First-principles data

YbB6 (space group Pm-3m) by r2SCAN+D3 → energy of formation -0.50 eV per atom
vysotskite (PdS) by r2SCAN meta-GGA → energy of formation -0.47 eV per atom [observed: formation enthalpy -75 kJ/mol (298 K, thermochemical tables)]
Cs₅P₅Se₁₂ (space group P4̄) by HSE06 hybrid DFT → energy of formation -0.70 eV per atom
SmCrO₃ (space group Pnma) by BLYP → energy of formation -2.88 eV per atom
Pd₂MnSn (space group Fm3̄m) by PBE0 → energy of formation -0.74 eV per atom
ilmenite NaBiO3 (space group R-3) by DFT (PBEsol) → energy of formation -1.21 eV per atom
half-Heusler TiNiSn (space group F4̄3m) by r2SCAN meta-GGA → energy of formation -0.58 eV per atom
ZrO2 (space group P42/nmc) by DFT (PBE) → energy of formation -3.38 eV per atom [observed: ZrO2 (phase not stated): formation enthalpy -1100.6 kJ/mol, or -3.8023 eV/atom (298 K)]
pyrochlore La₂Hf₂O₇ (space group Fd3̄m) by BEEF-vdW → energy of formation -3.59 eV per atom
Cs₂PdSe₈ (space group I4₁/acd) by r2SCAN0 → energy of formation -0.64 eV per atom
CaCl2-type CaBr₂ by r2SCAN-L → energy of formation -2.21 eV per atom [observed: formation enthalpy -674 kJ/mol (orthorhombic)]
BaLa₂In₂Se₇ (space group Pbam) by AM05 → energy of formation -1.44 eV per atom
La₅Si₃ (space group I4/mcm) by LAK → energy of formation -0.58 eV per atom
Sr₄V₂O₄(Se₂O₅)(SeO₃)₄ (space group Fdd2) by optB86b-vdW → energy of formation -1.91 eV per atom
1T-ZrS₂ (space group P3̄m1) by r2SCAN meta-GGA → energy of formation -1.79 eV per atom [observed: formation enthalpy -135.3 kcal/mol (298 K)]
SiP2O7 (space group Pa-3) by r2SCAN meta-GGA → energy of formation -2.47 eV per atom
K2ZnSn2Se6 (space group P4/ncc) by HSE06 hybrid DFT → energy of formation -0.84 eV per atom
AgIO3 (space group Pca21) by LAK → energy of formation -0.47 eV per atom [observed: formation enthalpy -169 kJ/mol (orthorhombic, 298 K)]
C15 GdFe2 (space group Fd-3m) by HSE06+D3 → energy of formation 0.04 eV per atom [observed: formation enthalpy -34.79 kJ/mol (298 K, solution calorimetry in molten Al)]
body-centered cubic Ag₃PO₄ by DFT (PBE) → energy of formation -1.04 eV per atom [observed: formation enthalpy -988.31 kJ/mol, or -1.2804 eV/atom]
α-VIr (space group Cmmm) by r2SCAN+rVV10 → energy of formation -0.60 eV per atom
Li₃NiCoMnO₆ (space group C2) by B3LYP → energy of formation -1.95 eV per atom
B2 ScAl (space group Pm3̄m) by r2SCAN0 → energy of formation -0.48 eV per atom
kesterite Cu₂ZnGeSe₄ by vdW-DF-cx → energy of formation -0.32 eV per atom
α-BiB₃O₆ by LAK → energy of formation -2.28 eV per atom
InF₃ (space group R3̄c) by vdW-DF-cx → energy of formation -2.53 eV per atom [observed: formation enthalpy -1189 kJ/mol]
cubic NiO by MS2 → energy of formation -1.11 eV per atom [observed: formation enthalpy -244.35 kJ/mol (298 K)]
CsSnI₃ (space group Pnma) by AM05 (remark: it relaxed far from the starting structure) → energy of formation -0.93 eV per atom
Tl2CdSnSe4 (space group I-42m) by vdW-DF2 → energy of formation -0.48 eV per atom
Tl₃AsS₄ (space group Pnma) by r2SCAN-L → energy of formation -0.40 eV per atom
Ta₅Ge₃ (space group I4/mcm) by AM05 → energy of formation -0.44 eV per atom
A-type Ce₂O₃ by rVV10 → energy of formation -3.52 eV per atom [observed: formation enthalpy -429.31 kcal/mol (hexagonal, 298.15 K, oxygen bomb calorimetry)]